K2As3 (Fmmm) by r2SCAN+rVV10 → energy of formation -0.53 eV/atom
Fe2Ir3Zn (P4/mmm) by DFT (r2SCAN) → energy of formation -0.21 eV/atom
CaLa2PtAl3Ge2 (Amm2) by DFT (r2SCAN) → energy of formation -0.87 eV/atom
V3Ni4P4 (Pm) by DFT (r2SCAN) → energy of formation -0.77 eV/atom
MnIr3Zn2 (Cmmm) by DFT (r2SCAN) → energy of formation -0.29 eV/atom
RbSmGeS4 (P21/m) by r2SCAN+rVV10 → energy of formation -1.49 eV/atom
CaAg6In6 (Immm) by DFT (r2SCAN) → energy of formation -0.19 eV/atom
MgWO4 (I41/amd) by DFT (r2SCAN) → energy of formation -2.52 eV/atom; vs expt.: MgWO4 (P2/c): formation enthalpy -1517 kJ/mol (298 K, Kubaschewski's thermochemical tables)
Ga3AsTe3 (Pmn21) by r2SCAN+rVV10 → energy of formation -0.38 eV/atom
Ba4ZnBi4 (P42/nmc) by r2SCAN+rVV10 → energy of formation -0.92 eV/atom
Ti6Sn2C (P-3m1) by DFT (r2SCAN) → energy of formation -0.54 eV/atom
C8H4F3NO3 (Pnma) by r2SCAN+rVV10 → energy of formation -0.49 eV/atom